DFT results

Ga2MoWO8F2 [P-4m2, tetragonal] (uniaxial strain ε = -1.6% along [100]) was studied in PET-OMat-S+D3(BJ) (machine-learned potential), where its average volume per atom equals 13.4 A^3/atom.

Within TPSSh, Li2PtH6 [Fm-3m, cubic] is found to have a computed E_gap of 3.84 eV.

Within PBEsol, 9R-BaSiO3 (+1.2% biaxial strain parallel to (11-20)) (remark: without LO-TO splitting) is found to have a highest Γ-point phonon frequency of 774 1/cm.

Cd3Mg5S6Se2 [P3m1, trigonal] was studied in PBEsol (remark: without LO-TO splitting), where its highest Γ-point phonon frequency equals 397 1/cm.

Ga [R-3m, rhombohedral] (3 GPa) was studied in r2SCAN, where its average volume per atom equals 20.6 A^3/atom. As measured, Ga (Cmcm) at ambient pressure has a volume of 18.63 Å³/atom (220 K, diffraction).

BaSr2O3 [Immm] was studied in r2SCAN (remark: doubtful), where its harmonic mean of the directional hole effective masses equals 0.958 m_e.

Within r2SCAN, BaAlGa2Si [I4mm, tetragonal] is found to have a theoretical density of 4.947 g/cm³, an average nearest-neighbour interatomic distance of 2.771 Å, a unit-cell parameter a of 4.662 Å, a lattice parameter c of 10.25 Å, an average distance between Ga and its 4 nearest neighbours of 2.661 Å and an average distance between Al and its 4 nearest neighbours of 2.641 Å.

Within LDA, CaAu2Sn2 [P21/m, monoclinic] (remark: doubtful: it includes the strain energy of another functional's geometry) is found to have an E_f of -0.52 eV/atom.

Within r2SCAN+SOC, Ba2Y2Li3Ag [I4mm, tetragonal] is found to have an average volume per atom of 31.3 A^3/atom.

In5AlAs2Sb4 [P3m1, trigonal] (-2% biaxial strain parallel to (0001)) was studied in B3PW91, where its computed lowest direct band-gap energy E_dir equals 0.441 eV.

Within PBEsol, Ti3Nb3Pt2 [Pmm2] is found to have an average volume per atom of 16.2 A^3/atom.

Ti2Ge [I4/mcm, tetragonal] (at the lattice parameters of Hf2Ge) was studied in rev-vdW-DF2 (remark: without LO-TO splitting), where its highest Γ-point phonon frequency equals 247 1/cm.